Simulation summary

formula  space group  system  functional  remark  cell volume per atom [A^3/atom]  experiment
InZnBa₄  P4/mmm, #123  -  optB88-vdW  -  43.7  -
CsGeO6I  P312  -  DFT-r2SCAN  -  16.8  -
Ba2Bi3  C2/m  -  optPBE-vdW  -  39.9  Ba2Bi3 (Immm): volume 38.43 Å³/atom (293 K, diffraction)
CoHf₂  I4/mcm, #140  -  BEEF-vdW  -  18.0  -
AlLiI₄  I4̄, #82  -  SG4  doubtful: it relaxed to a cell whose proportions differ from the given one's by over 8%  41.9  -
BiO₂  C2/c, #15  under uniaxial strain of -1.6% in the [100] direction  DFT-HSE06  -  14.4  unstrained BiO2 (C2/c): volume 13.98 Å³/atom (diffraction)
GaAlMgO₄  Imma, #74  -  AM05  -  10.0  -
InGaBP3  P3m1  -  DFT-PBEsol  -  18.8  -
Zn₃Sr₂BaO₆  C2, #5  -  HISS  -  15.5  -
2H-WS2  P63/mmc  -  rVV10  -  18.6  volume 17.68 Å³/atom (diffraction)
InS  Pnnm, #58  -  PET-MAD-S 1.6+D3(BJ) (machine-learned potential)  -  23.9  volume 23.29 Å³/atom (diffraction)
BaAuSiGe2  I4mm  -  DFT-PBEsol  -  21.2  -
SnHfPb₂O₆  R3, #146  -  DFT-r2SCAN  -  17.5  -
Ti₂NbHfC₄  Pmm2, #25  -  rev-vdW-DF2  -  11.0  -
LaSrNS  R3m, #160  -  DFT-r2SCAN  -  22.5  -
ZnNiAuLa  R3m, #160  -  DFT-r2SCAN  -  20.2  -